With PBEsol, we obtain for KBaI2Br in P4/mmm a mean electron effective mass of 0.43 electron masses.
With LDA, we obtain for Cs2Na2PBr in P4mm a volume of 31.8 Å³ per atom.
Calculations on CdZnNb2O7 in C2 with PBEsol yield a formation energy of -2.20 eV per atom.
With PBEsol, we obtain for SnGe in F-43m a Vickers hardness (empirical estimate) of 4.658 GPa, a longitudinal speed of sound in a polycrystal of 4.103 km/s, a transverse speed of sound in a polycrystal of 2.355 km/s and an elastic Debye temperature of 254.8 K.
With PBE, we obtain for a freestanding sheet of Hf2ZrS6 (+2% in-plane biaxial strain) (remark: doubtful) a mean electron effective mass of 0.52 electron masses.
Calculations on TiSiC2 in R3m (uniaxially strained by +3.6% along [0001]) with PET-OMAD-S (machine-learned potential) yield an energy relative to the unstrained cell of 14.33 meV/atom and a uniaxial stress, positive in tension of 10.88 GPa.
Calculations on RbNbO3 in P4mm (with the lattice vectors of KNbO3) with B3LYP yield a computed smallest direct gap of 3.974 eV.
With SevenNet-l3i5 (machine-learned potential), we obtain for NbMnCoIn in F-43m a lowest optical phonon at the zone centre (negative if imaginary) of 129.1 cm⁻¹.
With MACE-MPA-0 (machine-learned potential), we obtain for TaSbO5 in P2/m a volume of 12.7 Å³ per atom.
With PBEsol, we obtain for 2H-CuAlO2 in P6_3/mmc a volume of 9.9 Å³ per atom. Measurements on it find a volume of 9.99 Å³/atom (diffraction).
With LDA (VWN), we obtain for TiWPtCu in P4mm a density of states within about 0.2 eV of the Fermi level of 1.104 states/eV per atom and a mean Fermi velocity of 2.005 10⁵ m/s.
With PBE, we obtain for MgCu2GeTe4 in I-4 a volume of 29.3 Å³ per atom.